## ordered GaAs0.5Sb0.5 (#115)
PBE results
near-Fermi-level density of states (DOS, window half-width ≈ 0.2 eV): 0.397 states/eV per atom

## CNbSiTi (#160)
PBEsol results
near-Fermi-level density of states (DOS, window half-width ≈ 0.2 eV): 0.598 states/eV per atom
Fermi-surface average of vF: 4.057 10⁵ m/s

## NbS2Se2W (#187)
GFN1-xTB (tight binding) results
near-Fermi-level density of states (DOS, window half-width ≈ 0.2 eV): 0.822 states/eV per atom

## NbSi4Ti (#22), uniaxial strain ε = -0.8% along [100]
r²SCAN results
near-Fermi-level density of states (DOS, window half-width ≈ 0.2 eV): 0.245 states/eV per atom

## BrNPb2 (#166)
r2SCAN+rVV10 results
near-Fermi-level density of states (DOS, window half-width ≈ 0.2 eV): 0.098 states/eV per atom

## CSi2 (#164), uniaxial strain ε = -0.75% along [11-20]
PBE results
near-Fermi-level density of states (DOS, window half-width ≈ 0.2 eV): 0.223 states/eV per atom

## indium monobismuthide (InBi) (#194)
PW91 results
near-Fermi-level density of states (DOS, window half-width ≈ 0.2 eV): 0.643 states/eV per atom

## Hf2Pd (#139), lattice parameters set to Ti2Pd values
PBE results
near-Fermi-level density of states (DOS, window half-width ≈ 0.2 eV): 0.475 states/eV per atom

## tungsten mononitride (WN) (#186)
PBE results
near-Fermi-level density of states (DOS, window half-width ≈ 0.2 eV): 0.703 states/eV per atom
Fermi-surface average of vF: 3.850 10⁵ m/s
G_VRH: 70.63 GPa
VRH Young's modulus: 196.5 GPa
single-crystal elastic constant C11: 352.3 GPa
single-crystal elastic constant C12: 242.0 GPa
experiment: WN (phase not stated): Young's modulus 390 GPa (single crystal)

## Mo3NbW2 (#35), +3% isotropic strain within the (010) plane
r²SCAN results
near-Fermi-level density of states (DOS, window half-width ≈ 0.2 eV): 0.489 states/eV per atom
strain energy: 36.56 meV/atom
average of the two in-plane principal stresses (tension taken as positive): 11.44 GPa

## CuNbP2 (#166)
PBEsol results
near-Fermi-level density of states (DOS, window half-width ≈ 0.2 eV): 0.379 states/eV per atom
Fermi-surface average of vF: 4.581 10⁵ m/s

## copper difluoride (CuF2) (#136), -1.2% isotropic strain within the (001) plane
PBEsol results
near-Fermi-level density of states (DOS, window half-width ≈ 0.2 eV): 0.447 states/eV per atom
spin polarization ratio near the Fermi energy: -97.53 %
largest local magnetic moment (spin contribution): 0.731 Bohr magnetons
strain energy: 0.834 meV/atom
average of the two in-plane principal stresses (tension taken as positive): -0.958 GPa
experiment: unstrained CuF2 (monoclinic distorted rutile, P21/c): ordered moment 0.75 μB (for Cu, neutron powder diffraction)

## MoSi2-type AlAu2 (#139)
revPBE results
near-Fermi-level density of states (DOS, window half-width ≈ 0.2 eV): 0.236 states/eV per atom
Fermi-surface average of vF: 11.64 10⁵ m/s

## AuInLu6 (#200)
LDA results
near-Fermi-level density of states (DOS, window half-width ≈ 0.2 eV): 1.252 states/eV per atom

## NbMo3 (P4/mmm)
LDA (VWN) results
near-Fermi-level density of states (DOS, window half-width ≈ 0.2 eV): 0.501 states/eV per atom
Fermi-surface average of vF: 7.271 10⁵ m/s

## AgCo9 (#38)
PBEsol results
near-Fermi-level density of states (DOS, window half-width ≈ 0.2 eV): 0.827 states/eV per atom
spin polarization ratio near the Fermi energy: -62.02 %
largest local magnetic moment (spin contribution): 1.695 Bohr magnetons

## Al3Ni3TiW (#160)
PW91 results
near-Fermi-level density of states (DOS, window half-width ≈ 0.2 eV): 0.468 states/eV per atom

## AuCe4Cu2Pd (#47), pressure: 3 GPa
PBE results
near-Fermi-level density of states (DOS, window half-width ≈ 0.2 eV): 2.129 states/eV per atom

## MgPbSe2 (P4mm), at 2 GPa
PBE results
remark: doubtful
near-Fermi-level density of states (DOS, window half-width ≈ 0.2 eV): 0.030 states/eV per atom

## Cu3KMnS4 (#215)
optB86b-vdW results
near-Fermi-level density of states (DOS, window half-width ≈ 0.2 eV): 0.602 states/eV per atom
spin polarization ratio near the Fermi energy: 100 %
largest local magnetic moment (spin contribution): 2.661 Bohr magnetons

## Cu3Se2 (P-421m), +1% biaxial strain in the (001) plane
PBE+D4 results
near-Fermi-level density of states (DOS, window half-width ≈ 0.2 eV): 0.839 states/eV per atom

## CMoNZr (#160)
PBE results
near-Fermi-level density of states (DOS, window half-width ≈ 0.2 eV): 0.391 states/eV per atom
Fermi-surface average of vF: 4.826 10⁵ m/s

## CNaPt3 (#191), lattice parameters set to NaPt3B values
WC results
near-Fermi-level density of states (DOS, window half-width ≈ 0.2 eV): 0.207 states/eV per atom

## AgAuPd4Sn4 (#6), [100], [010] shear strain component = +4.5%
LAK results
near-Fermi-level density of states (DOS, window half-width ≈ 0.2 eV): 0.303 states/eV per atom

## Ge4NiRu (#166)
r²SCAN results
near-Fermi-level density of states (DOS, window half-width ≈ 0.2 eV): 0.428 states/eV per atom

## MgHfH3 (Cmcm)
LDA results
near-Fermi-level density of states (DOS, window half-width ≈ 0.2 eV): 0.245 states/eV per atom

## AlB2N2P (#44)
PBE results
near-Fermi-level density of states (DOS, window half-width ≈ 0.2 eV): 0.093 states/eV per atom

## CrB-type yttrium monosilicide
PBEsol results
near-Fermi-level density of states (DOS, window half-width ≈ 0.2 eV): 0.537 states/eV per atom
Fermi-surface average of vF: 4.317 10⁵ m/s

## NiSc (#221), +1.5% isotropic strain within the (001) plane
WC results
remark: doubtful: the k-mesh, or the interpolation on it, may be too coarse
near-Fermi-level density of states (DOS, window half-width ≈ 0.2 eV): 0.673 states/eV per atom

## AuPt (#187), uniaxial strain ε = -0.5% along [0001]
r²SCAN results
near-Fermi-level density of states (DOS, window half-width ≈ 0.2 eV): 0.473 states/eV per atom
Fermi-surface average of vF: 7.819 10⁵ m/s
strain energy: 0.141 meV/atom
stress along the uniaxial loading direction (positive for tension): -0.886 GPa

## Ag2NiSn (#225), pressure: 12 GPa
LDA results
near-Fermi-level density of states (DOS, window half-width ≈ 0.2 eV): 0.426 states/eV per atom
Fermi-surface average of vF: 7.619 10⁵ m/s

## B2 MnNi, [001], [110] shear strain component = +3%
WC results
near-Fermi-level density of states (DOS, window half-width ≈ 0.2 eV): 0.751 states/eV per atom
spin polarization ratio near the Fermi energy: -64.70 %
largest local magnetic moment (spin contribution): 3.430 Bohr magnetons
strain energy: 3.818 meV/atom
τ_shear: 3.392 GPa